Calculated properties

Calculations on CaMnBr4Cl2 (C2, No. 5) with DD-r2SCANH yield a calculated band gap of 1.5 eV.
Calculations on LaRu2Ga2 (I4/mmm, No. 139) with WC yield a density of states within about 0.2 eV of the Fermi level of 0.753 states/eV per atom.
With rev-vdW-DF2, we obtain for BaZnAlSi2 (I-4m2, No. 119) a formation energy of -0.3 eV/atom.
With MACE-MPA-0 (machine-learned potential), we obtain for AlPOS3 (P1) a bulk modulus of 24 GPa.
Calculations on CdSn2Se2Te (P3m1) with GGA-PBEsol yield a volume of 27 Å³/atom.
Calculations on Rb2Ag2TiSe4 (C222, No. 21) with BEEF-vdW yield a volume of 31 Å³/atom.
With HSE06, we obtain for BaZrN2 (R-3m, No. 166) (remark: doubtful) a calculated band gap of 0.5 eV. When BaZrN2 (P4/nmm) is measured, the band gap is 1.97 eV (polycrystal, optical absorption edge).
With HSE06, we obtain for Cu2MgGeSe4 (I-42m, No. 121) a volume of 23 Å³/atom.
With r2SCAN+rVV10, we obtain for La2Co4Sb3As (Amm2, No. 38) a formation energy of -0.6 eV/atom.
Calculations on Cd3Hg3S2Se4 (P1, No. 1) with Stillinger-Weber (force field) yield a bulk modulus of 56 GPa.
Calculations on Be2PN3 (Cmc21, No. 36) (+1.5% uniaxial deformation along [001]) with LDA yield a calculated band gap of 5.0 eV.
Calculations on Mn2Al (I4/mcm, No. 140) with PET-OMat-S (machine-learned potential) (remark: not the ground state; without LO-TO splitting) yield a highest zone-center phonon frequency of 551 cm-1.
With GGA-PBEsol, we obtain for SC16 GaAs (Pa-3, No. 205) a volume of 21 Å³/atom. Experimentally, GaAs (F-43m) has a volume of 22.59 Å³/atom (diffraction).
Calculations on Zn3S2Se (R3m, No. 160) (under biaxial strain of +1.5% in the (0001) plane) with PBEsol+U yield a calculated smallest direct gap of 1.903 eV.
With GGA-PBEsol, we obtain for TaIrAl (P-62m, No. 189) (remark: without LO-TO splitting) a highest zone-center phonon frequency of 347 cm-1.
Calculations on TiRhCu (C2/c, No. 15) (under biaxial strain of +1.5% in the (010) plane) with HSE06 yield a lowest optical phonon at the zone centre (negative if imaginary) of 57.17 cm⁻¹.
Calculations on Y2Rh2Sb (Immm, No. 71) with PET-OMat-S (machine-learned potential) yield a formation energy of -0.9 eV/atom.
With GGA-PBEsol, we obtain for Al2S3 (I41md, No. 109) a calculated smallest direct gap of 2.998 eV. As measured, Al2S3 (P61) has a band gap of 4.1 eV.
Calculations on FeTaSe3 (P21/m, No. 11) with MS-B86bl (remark: not the ground state; doubtful: it includes the strain energy of another functional's geometry) yield a formation energy of -0.5 eV/atom.
Calculations on MgCa4O5 (I4/m) with HSE06 yield a volume of 13 Å³/atom.
Calculations on RbKAuAs (P21/m) with GGA-PBEsol (remark: doubtful) yield a mean electronic relative permittivity of 7.343 and a long-wavelength refractive index (mean over directions) of 2.710.
Calculations on GaBiO4 (Cmmm, No. 65) (strained +6.75% in shear between [100] and [001]) with LDA (remark: doubtful) yield a lowest optical phonon at the zone centre (negative if imaginary) of 75.70 cm⁻¹.
Calculations on KHI2 (R-3m) with r²SCAN yield a formation energy of -0.9 eV/atom.
Calculations on HfAuGa (F-43m) with TM yield a volume of 20 Å³/atom.